As measured, MgZn2 (P63/mmc) has a volume of 16.23 Å³/atom (diffraction). When C15 MgZn2 is calculated with DFT (PBE), the average volume per atom is 16.2 Å3/atom.
We ran DFT (PBE) on SrZrTe3 (No. 194) and found that its average volume per atom is 33.7 Å3/atom.
When PtCu3Al6 (Pm) (-1% uniaxial strain along [001]) is calculated with PET-MAD-S 1.6 (machine-learned potential), the average volume per atom is 14.9 Å3/atom.
As measured, unstrained FeSe (P4/nmm) has a volume of 19.65 Å³/atom (293 K, diffraction). We ran rVV10 on orthorhombic iron(II) selenide (No. 67) (+1.5% isotropic strain within the (001) plane) and found that its average volume per atom is 19.7 Å3/atom.
When TaGeSi (Fdd2) (+1.5% uniaxial strain along [100]) is calculated with DFT (r2SCAN), the average volume per atom is 15.5 Å3/atom.
We ran PET-OMat-S (machine-learned potential) on Sr2TiSnO6 (Fm-3m) (+1% uniaxial strain along [110]) and found that its average volume per atom is 13.1 Å3/atom.
We ran DFT (PBE) on Fe3SnSi (No. 160) (-1% isotropic strain within the (0001) plane) and found that its average volume per atom is 14.2 Å3/atom.
In experiments on Al8C3N4 (R-3m) at ambient pressure, the volume is 10.93 Å³/atom (diffraction). When Al8C3N4 (No. 166) (P = 2.5 GPa) is calculated with DFT (PBEsol), the average volume per atom is 10.9 Å3/atom.
In the lab, CdS (P63mc) shows a volume of 25.12 Å³/atom (diffraction). When hexagonal cadmium sulphide is calculated with PBE+D3, the average volume per atom is 25.3 Å3/atom.
Experimentally, WC (P-6m2) has a volume of 10.38 Å³/atom (300 K, diffraction). We ran DFT (PBEsol) on δ-tungsten carbide and found that its average volume per atom is 10.3 Å3/atom.
We ran DFT (PBEsol) on IrCo3Si4 (No. 146) and found that its average volume per atom is 11.3 Å3/atom.
When GaAlO3 (No. 161) is calculated with DFT (PBE), the average volume per atom is 9.4 Å3/atom.
We ran Stillinger-Weber (force field) on ordered Cd0.5Zn0.5S (No. 115) and found that its average volume per atom is 22.2 Å3/atom.
When HfSnSe4 (No. 10) is calculated with PBE+D3(BJ), the average volume per atom is 25.2 Å3/atom.
We ran PET-MAD-S 1.6+D3(BJ) (machine-learned potential) on ordered AlTe0.25Se0.5S0.25 (No. 160) and found that its average volume per atom is 25.4 Å3/atom.
We ran PET-OMat-S+D3(BJ) (machine-learned potential) on ordered Ge0.5Si0.5O2 (No. 65) (uniaxial strain ε = -2% along [100]) and found that its average volume per atom is 8.6 Å3/atom.